Calculated properties

crystal & space group & theory & remark & top optical phonon [cm-1] & measured \\
\hline
PbC10N2H8Br2 & C2/m & r²SCAN+rVV10 & without LO-TO splitting & 3196 & - \\
K$_2$SbF$_5$ & Cmcm & DFT-r2SCAN & has imaginary modes; without LO-TO splitting & 552 & - \\
CuC$_2$S$_2$O$_6$F$_6$ & P$\bar{1}$ & r²SCAN+rVV10 & without LO-TO splitting & 1266 & - \\
antiperovskite InLa$_3$C & - & DFT-r2SCAN & has imaginary modes; without LO-TO splitting & 133 & - \\
strontium cobalt iridium oxide (Sr$_2$CoIrO$_6$) & P$\bar{1}$ & r²SCAN+U & has imaginary modes; without LO-TO splitting & 735 & - \\
SO$_2$ & Aea2 & r²SCAN+rVV10 & without LO-TO splitting & 1316 & highest zone-centre phonon = 1322 cm⁻¹ (infrared absorption) \\
alpha-Sn$_2$P$_2$O$_7$ & - & DFT-r2SCAN & has imaginary modes; without LO-TO splitting & 1163 & - \\
Fe(C$_3$H$_6$O)$_2$(SCN)$_2$ & P$\bar{1}$ & r²SCAN+rVV10 & without LO-TO splitting & 3174 & - \\
CsMnGa$_2$(PO$_4$)$_3$·2H$_2$O & C2/c & r²SCAN+U & without LO-TO splitting & 3565 & - \\
ScSiTe$_3$ & P$\bar{3}$1m & r²SCAN+rVV10 & without LO-TO splitting & 518 & - \\
thallium thulium telluride (TlTmTe$_2$) & R$\bar{3}$m & r²SCAN+rVV10 & without LO-TO splitting & 143 & - \\
orthorhombic K2Pd3US6 & Fmmm & PBEsol+U & without LO-TO splitting & 348 & - \\
Y2Ge3 & Immm & DFT-r2SCAN & has imaginary modes; without LO-TO splitting & 235 & - \\
barium samarium indium sulfide (Ba$_3$SmInS$_6$) & R$\bar{3}$c & r²SCAN+rVV10 & without LO-TO splitting & 314 & - \\
VKP$_2$S$_7$ & C2 & DFT-r2SCAN & without LO-TO splitting & 596 & - \\
indium molybdenum sulfide (InMo$_4$S$_8$) & F$\bar{4}$3m & DFT-r2SCAN & has imaginary modes; without LO-TO splitting & 462 & - \\